r²SCAN predicts that Sc₃Zr₂N₄ (C2/m, #12) has an ε1 at 633 nm of -0.08 and an ε″(633 nm) of 12.

r²SCAN predicts that Hf3InC2 (P63/mmc) has an unscreened Drude plasma energy of 3.74 eV, a smallest principal Drude plasma energy ħω_p of 1.85 eV, a first (lowest) plasmon energy of 15.79 eV, an αs (opaque sample) of 49 %, a visible light transmittance of a 10 nm film of 26 % and a width of the hyperbolic region of 0.00 eV.

r²SCAN+rVV10 gives CsYbAlSe₃ (Cmcm, #63) a volume-specific absorption cross-section σ_abs/V of a small sphere in H₂O (400–700 nm) of 3.3 μm²/μm³ and a volume-specific absorption cross-section σ_abs/V of a small sphere in H₂O (700–1350 nm) of 3.3 μm²/μm³.

r²SCAN gives Sc₂RuAl₃ (P6₃/mmc, #194) a distance between nearest aluminum atoms of 2.61 Å, a nearest-neighbour Ru–Al distance of 2.61 Å and a nearest-neighbour Sc–Al distance of 3.03 Å.

r²SCAN gives Sc₅Sn₃ (P6₃/mcm, #193) a density of states at the Fermi level with spin-orbit coupling of 0.62 per eV per atom.

r²SCAN predicts that KMg₃(CO₃)₄ (R32, #155) has a 3p-projected electron count per K site in the occupied bands of 6.0, a K 3p-band center vs. EF (occupied states) of -10.90 eV, a 2p-projected electron count per C site in the occupied bands of 1.4, a C 2p-band center vs. EF (occupied states) of -6.10 eV, a 2p-projected electron count per O site in the occupied bands of 4.9 and an O 2p-band center vs. EF (occupied states) of -3.34 eV.

r²SCAN+rVV10 gives AsTe (Fm3̄m, #225) a reflectance at 450 nm of 93 %, a reflectance at 550 nm of 94 %, a reflectance at 633 nm of 95 % and a reflectance at 650 nm of 95 %.

r²SCAN predicts that Mg₅Au (P6̄2m, #189) has a volume-specific absorption cross-section σ_abs/V of a small sphere in H₂O (400–700 nm) of 6.8 μm²/μm³ and a volume-specific absorption cross-section σ_abs/V of a small sphere in H₂O (700–1350 nm) of 2.2 μm²/μm³.

r²SCAN predicts that Sr₂PdSi₂ (C2/m, #12) has a density of states at the Fermi level of 0.54 per eV per atom.

r²SCAN predicts that Sc₄SiTe₃ (I4/mmm, #139) has an interband contribution to ε2 at 3 eV of 9.0 and an interband contribution to ε2 at 5 eV of 7.5.

HSE predicts that Rh₆Zn₅Sn (Cmmm, #65) has a calculated electronic band gap of 0.0 eV.

r²SCAN gives TlRu(SO₄)₂ (C2/m, #12) a volume per atom of 14 Å³ per atom.

r²SCAN predicts that LaCoGe3 (I4mm) has a ⟨ε2^inter⟩ (800–2500 nm) of 33.

r²SCAN+U gives NiV2Te2O10 (P-1) a hole effective mass mh* at 24° from [010] of 0.69 mₑ, an effective hole mass along a direction tilted 19° from the c axis of 2.4 mₑ and a hole effective mass at 5° from the a* axis of 6.8 mₑ.

r²SCAN gives CaTa6Sn6 (P6/mmm) a density of states at the Fermi level of 0.38 per eV per atom.

r²SCAN predicts that Ti₂VIr₂CuAl₂ (P4̄m2, #115) has a partial DOS of Ti 3d states at EF per eV and Ti atom of 0.30, a partial DOS of V 3d states at EF per eV and V atom of 0.22, a partial DOS of Ir 5d states at EF per eV and Ir atom of 0.18, a partial DOS of Cu 3d states at EF per eV and Cu atom of 0.15 and a partial DOS of Al 3p states at EF per eV and Al atom of 0.15.

r²SCAN shifted to the HSE06 gap gives CaZnF4 (I41/amd) a refractive index perpendicular to the c axis at 589 nm of 1.42 and an index of refraction for c-polarized light (589 nm) of 1.45. Measurements on CaZnF4 (I41/a) find a refractive index of 1.465 (at 589 nm, in the basal plane) and a refractive index of 1.455 (at 589 nm, along c).

r²SCAN+rVV10 shifted to the HSE06 gap predicts that SeF (P1, #1) has a long-wavelength index of refraction of 2.16, an optical dielectric constant of 4.67, an optical constant n at 589 nm of 2.45, a Δn (long-wavelength limit) of 0.469, an optical birefringence at 589 nm of 0.838 and an optical absorption edge at 1 μm⁻¹ (direct transitions only) of 2.26 eV.

r²SCAN predicts that ScRhAgAu (Pmmm) has a reflectance at 450 nm of 61 %, a reflectance at 550 nm of 63 %, a reflectance at 633 nm of 62 % and a reflectance at 650 nm of 62 %.

r²SCAN gives TiCuGe (P6̄2m, #189) a maximum ρλ over the transport axes of 554 ×10⁻¹⁶ Ω m².

r²SCAN gives Heusler Ru₂FeSn a log-log slope of magnetic moment versus volume of 0.53 and a bulk modulus under hydrostatic loading of 218 GPa.

r²SCAN predicts that CaIrSn (P6̄2m, #189) has a lightness in the CIE L*a*b* color space of 81, a CIELAB a* (+ red, − green) of 1, a CIELAB yellow-blue coordinate b* of 7 and a CIE 1976 a,b chroma of 7.

r²SCAN gives La₂CoGe₂ (C2/m, #12) a shear modulus of 41.0 GPa, a tensile modulus of 102 GPa, a Poisson's ratio ν of 0.25, a density of 6.75 g/cc, a bulk modulus under hydrostatic loading of 65.8 GPa and a universal anisotropy of 0.35.

r²SCAN gives Fe₂IrPt (I4/mmm, #139) a ⟨ε2^inter⟩ (800–2500 nm) of 32.

r²SCAN+rVV10 predicts that SbSF (Pnma, #62) has an unsigned quadrupole coupling constant (QCC) of S of 10.2 MHz, a highest S NQR frequency of 5.33 MHz, an electric field gradient (EFG) Vzz at fluorine nuclei of -8.27 ×10²¹ V/m² and a η of the EFG at F of 0.69.

r²SCAN+rVV10 predicts that NaPaCl₆ (R3̄, #148) has a conduction-band density-of-states effective mass of 45 mₑ, a Nc at 300 K of 7.7e+21 per cm³, a gap to the next-higher conduction band of 0.20 eV, a hole effective mass of 8.4 mₑ, a density of states effective mass of holes of 24 mₑ and an effective density of states in the valence band at 300 K of 3e+21 per cm³.

HSE predicts that Y3O4Cl (Cmcm) has a calculated minimum direct band gap of 5.70 eV and a calculated electronic band gap Eg with SOC included of 5.70 eV.

r²SCAN gives RuZn₃ (Pm3̄m, #221) a volume per atom of 13 Å³ per atom. Experiment gives RuZn3 (I4/mmm) a volume of 13.80 Å³/atom (293 K, diffraction).

r²SCAN predicts that Cu₄Au₄Sn (I4/m, #87) has an interband contribution to ε2 at 3 eV of 9.3 and an interband contribution to ε2 at 5 eV of 5.0.

r²SCAN+U gives CdV₂O(PO₄)₂ (Pnma, #62) a conduction-band density-of-states effective mass of 8.5 mₑ, a Nc at 300 K of 6.2e+20 per cm³, an energy of the next same-spin conduction band above the lowest conduction band of 0.00 eV, a ΔE from CBM to opposite-spin CBM of 1.21 eV, a hole effective mass of 3.8 mₑ and a density of states effective mass of holes of 2.2 mₑ.

r²SCAN gives U4P3Se (Pmmm) a magnetic moment per atom of 0.0 μB/atom.

r²SCAN predicts that CsCO2N4 (P-1) has a volume per atom of 15 Å³ per atom. When CsCO2N4 (P-1) is measured, the volume is 15.01 Å³/atom (153 K, diffraction).